Rb2MnF6 (Fm-3m): calculated and measured properties

### Highest zone-center phonon (calculated without LO-TO splitting)
| source | value | notes |
|---|---|---|
| expt. | 630 cm⁻¹ | powder, infrared absorption in Nujol mull |
| r2SCAN+U | 623 cm⁻¹ | calculated |

### Density
| source | value | notes |
|---|---|---|
| expt. | 3.7 g/cm³ | cubic, K2PtCl6 type, flotation |
| r2SCAN+U+rVV10 | 3.87 g/cm³ | calculated |
| DFT-PBEsol | 3.724 g/cm³ | calculated |
| DFT-PBE | 3.4 g/cm³ | calculated |
| r2SCAN+U | 3.71 g/cm³ | calculated |
| DFT-r2SCAN | 3.72 g/cm³ | calculated |

### Lattice constant a
| source | value | notes |
|---|---|---|
| expt. | 8.528 Å | powder, experimental value quoted from Hoppe and Hofmann |
| DFT-PBEsol | 8.464 Å | calculated |

### Volume
| source | value | notes |
|---|---|---|
| expt. | 16.64 Å³/atom | diffraction |
| MACE-MPA-0 (machine-learned potential) | 18.49 Å³/atom | calculated |
| AM05 | 17.75 Å³/atom | calculated |
| DFT-r2SCAN | 16.78 Å³/atom | calculated |
| r2SCAN+U+rVV10 | 16.21 Å³/atom | calculated |
| DFT-PBEsol | 16.84 Å³/atom | calculated |
| DFT-PBE | 18.42 Å³/atom | calculated |
| r2SCAN+U | 16.87 Å³/atom | calculated |
| PET-OMat-S (machine-learned potential) | 18.38 Å³/atom | calculated |
| PET-OMat-S+D3(BJ) (machine-learned potential) | 17.53 Å³/atom | calculated |